SrAuBi (P63/mmc): theory against experiment

Volume: experiment: 28.80 Å³/atom (diffraction) | calculated: SevenNet-0 (machine-learned potential) 31.03 Å³/atom; TPSS 30.12 Å³/atom; PET-OMat-S (machine-learned potential) 30.56 Å³/atom; SevenNet-l3i5 (machine-learned potential) 31.09 Å³/atom; DFT-PBE 30.79 Å³/atom; SCAN 29.31 Å³/atom; MACE-MPA-0+D3(BJ) (machine-learned potential) 28.57 Å³/atom; vdW-DF3-opt2 29.4 Å³/atom; DFT-HSE06 30.1 Å³/atom; DFT-r2SCAN 30.01 Å³/atom; DFT (LDA) 27.9 Å³/atom; optB88-vdW 30.34 Å³/atom; PET-OMAD-S (machine-learned potential) 28.88 Å³/atom; DFT-PBEsol 28.98 Å³/atom
Lattice constant c: experiment: 8.677 Å (diffraction); 8.674 Å (295 K, X-ray diffraction) | calculated: DFT-r2SCAN 8.836 Å; DFT-PBE 8.896 Å
Lattice constant a: experiment: 4.795 Å (diffraction); 4.792 Å (295 K, X-ray diffraction) | calculated: DFT-PBE 4.897 Å; DFT-r2SCAN 4.853 Å